Computed values

Formula & Space group & Case & Method & Remark & Cell volume per atom [Å3/atom] & measured \\
\hline
Ba2Ca2Zn2AsPBi2 & Cm & - & PET-OMat-S+D3(BJ) (machine-learned potential) & - & 28.7 & - \\
C6H4N2O & P21/c & at 0.5 GPa & r2SCAN+D4 & - & 9.9 & C6H4N2O (P21/c) at ambient pressure: volume = 10.66 Å³/atom (295 K, diffraction) \\
Si & Cmcm & - & GFN1-xTB (tight binding) & doubtful & 17.4 & Si (Fd-3m): volume = 20.02 Å³/atom (300 K, diffraction) \\
AsCsI₆Li₂ & R3̄ & - & GGA-PBEsol & - & 41.1 & - \\
YFeCd5 & P4/mmm & -1.6% biaxial strain in the (110) plane & GGA-PBEsol & not the ground state & 21.1 & - \\
K2Sc2As2O & I4/mmm & - & r2SCAN+rVV10 & - & 22.7 & - \\
GaMnRu₂ & R3̄m & (101̄0) biaxial strain, ε = +1.5% & r²SCAN & - & 13.5 & - \\
NiV & P4/mmm & - & r²SCAN & - & 11.6 & - \\